First-principles data

Within r2SCAN meta-GGA, a neutral Pt-on-Zr antisite in cubic Mg1 Pd1 Pt1 Zr1 (space group F-43m, #216) (supercell size: 32 atoms) is found to have a mean outward displacement of first-shell atoms from the defect site of 0.029 angstrom and a maximum displacement of a host atom from its unrelaxed position of 0.115 angstrom.
A (100) slab of orthorhombic Ni1 Sc1 Si3 (space group Cmmm, #65) (film thickness 7.6 Å) was studied in r2SCAN meta-GGA, where its surface energy γ equals 1.61 J/m^2.
Cd-site Ge in zinc blende CdSe (space group F-43m, #216) (1/16 substitution) was studied in DFT (PBEsol), where its substitutional energy equals 1.35 eV.
Within HSE06 hybrid DFT, a (110) slab of tetragonal Fe1 Mn2 Ni2 Pt1 (space group P4mm, #99) (film thickness 3.8 Å) (remark: doubtful: the run may have ended in a false, metastable or unconverged electronic or spin state) is found to have an electronic density of states near the Fermi level (within about 0.2 eV) of 0.163 states/eV per atom, a spin polarization around the Fermi energy of 1.19 % and a largest local magnetic moment (spin contribution) of 4.382 μ_B.
A neutral vacancy on the S sublattice (site 2 of 3) in monoclinic ordered InTe₀.₂₅Se₀.₃₇₅S₀.₃₇₅ (space group Pm, #6) (32-atom cell, chemical potentials of the pure elements) was studied in HSE06+D3(BJ) (remark: doubtful: it includes the strain energy of another functional's geometry), where its energy of formation equals 3.18 eV.
A (001) slab of orthorhombic As1 Bi1 Sr1 (space group Cmcm, #63) (film thickness 4.3 Å) was studied in HSE12, where its WF equals 4.18 eV.
hexagonal Ni5 Sc1 (space group P6/mmm, #191) was studied in DFT (PBEsol), where its V/N equals 12.3 Å³/atom. Measurements on it find a volume of 12.34 Å³/atom (diffraction).
orthorhombic Ag2 Si1 Te3 (space group Cmc2₁, #36) was studied in SevenNet-0 (machine-learned potential), where its elastic Debye temperature θD equals 128.2 K.
Nb-site Cd in trigonal Nb1 S1 (space group P3m1, #156) (1/18 substitution) was studied in r2SCAN+D3(BJ), where its electronic density of states near the Fermi level (within about 0.4 eV) equals 0.565 states/eV per atom.
Within r2SCAN meta-GGA, a neutral vacancy on the Ni sublattice (site 3 of 4) in tetragonal Ni9 Ti1 Zn2 (space group P4/mmm, #123) (supercell size: 48 atoms) is found to have a mean outward displacement of first-shell atoms from the defect site of -0.019 angstrom and a maximum displacement of a host atom from its unrelaxed position of 0.054 angstrom.
The (001) surface of ScPdGa (space group Pnma) (11.2 Å film) was studied in r2SCAN meta-GGA, where its average nearest-neighbor distance ⟨dNN⟩ equals 2.604 angstrom, its extent of the slab's atomic coordinates along the surface normal equals 10.11 angstrom and its shortest interatomic distance equals 2.446 angstrom.
A neutral Pt-on-Eu antisite in cubic Eu1 Pt1 Si1 (space group P2₁3, #198) (24-atom cell, chemical potentials of the pure elements) was studied in r2SCAN meta-GGA, where its energy of formation equals 2.70 eV.
trigonal ordered Hg₀.₂₅Zn₀.₇₅Se (space group P3m1, #156) was studied in PET-OMAD-S (machine-learned potential), where its bulk modulus B0 equals 57 GPa.
Within r2SCAN meta-GGA, H substituting for O in Bi2O2Te (space group I4/mmm) (25% H) (remark: doubtful: the average over energy may be far from the value at the Fermi level itself, and can even change the other way) is found to have an electronic density of states near the Fermi level (within about 0.4 eV) of 0.326 states/eV per atom.
The (110) surface of Ir3Pt (space group P4/mmm) (5.8 Å film) was studied in HSE06 hybrid DFT (remark: doubtful: it includes the strain energy of another functional's geometry), where its surface energy γ equals 2.95 J/m^2.
A sheet of SiBiTe3 (space group R-3) (3 layers) was studied in rVV10, where its conduction band minimum below the vacuum level equals 4.36 eV.
monoclinic Hg3 Se1 Te2 (space group Cm, #8) was studied in AM05, where its calculated Eg equals 0.00 eV.
hexagonal Ag1 Au1 (space group P-6m2, #187) was studied in EAM (force field), where its V/N equals 16.8 Å³/atom.
Within DFT (PBEsol), monoclinic Ag1 Br4 Cl1 Pb2 (space group C2/m, #12) is found to have an orientationally averaged effective hole mass (harmonic average) of 1.044 m_e, a Hill-averaged shear modulus GH of 13.14 GPa, a modulus of elasticity (Hill average) of 35.27 GPa, a VRH Poisson's ratio of 0.342 and an isotropic aggregate VP of 2.847 km s⁻¹.
Within TPSS, trigonal Cl3 Fr2 K1 (space group P-3m1, #164) (remark: doubtful: it includes the strain energy of another functional's geometry) is found to have a heat of formation of -1.95 eV per atom.
monoclinic Cd1 Hg1 Se3 Zn1 (space group Cm, #8) was studied in DFT (PBEsol), where its frequency of the lowest Γ-point optical mode (negative values denote imaginary frequencies) equals 29.62 cm⁻¹.
O-site Br (3-fold site) in rhombohedral Ba1 Ni1 O8 Se2 (space group R-3, #148) (1/32 substitution) was studied in DD-RSH-CAM (remark: doubtful), where its calculated largest spacing between adjacent energy levels near the Fermi level equals 3.234 eV.
Within HSE06 hybrid DFT, a neutral In vacancy in In4GaP5 (space group I-4) (30-atom cell, from the pure elements) (remark: doubtful: it includes the strain energy of another functional's geometry) is found to have an energy of formation of 4.92 eV.
Within r2SCAN+rVV10, a (11-20) slab of rhombohedral As1 In1 Te1 Zn1 (space group R3m, #160) (film thickness 8.6 Å) is found to have a surface energy γ of 0.56 J/m^2.
Within GAM, cubic Al1 Fe1 Mn1 Ti1 (space group F-43m, #216) (remark: doubtful) is found to have an electronic density of states near the Fermi level (within about 0.2 eV) of 0.688 states/eV per atom, a mean magnitude of the group velocity on the Fermi surface of 2.918 10⁵ m/s, a spin polarization around the Fermi energy of -7.48 % and a largest local magnetic moment (spin contribution) of 2.951 μ_B.
Within r2SCAN meta-GGA, tetragonal Ca1 Ga3 Zn1 (space group I-4m2, #119) is found to have an electronic density of states near the Fermi level (within about 0.2 eV) of 0.193 states/eV per atom.
triclinic Br10 Ni1 Y6 (space group P-1, #2) was studied in HISS, where its calculated Eg equals 1.15 eV.
Within HSE06 hybrid DFT, a (010) slab of orthorhombic Fe1 Ga4 Ir1 Y2 (space group Amm2, #38) (film thickness 8.4 Å) (remark: not the ground state; doubtful: it includes the strain energy of another functional's geometry) is found to have a surface energy γ of 1.45 J/m^2.
Within HSE06 hybrid DFT, monoclinic P1 Sb3 Ti1 (space group Pm, #6) (remark: doubtful: the cell and its end members may not have kept one structure) is found to have an enthalpy of mixing ΔH_mix from the Cmmm end members TiP₄ and TiSb₄ of 46.76 meV/atom.
A (110) slab of tetragonal C5 Hf1 Nb1 Ti3 (space group I4mm, #107) (film thickness 6.6 Å) was studied in r2SCAN meta-GGA, where its surface energy γ equals 1.67 J/m^2.
Within HSE06 hybrid DFT, BaLaAu4 (space group I-4m2) (remark: doubtful: it includes the strain energy of another functional's geometry) is found to have a heat of formation of -0.69 eV per atom.
Within r2SCAN+D3(BJ), a neutral Se-on-S antisite in hexagonal S2 Se6 Ta1 W3 (space group P-6m2, #187) (48-atom cell, chemical potentials of the pure elements) is found to have an energy of formation of 0.45 eV.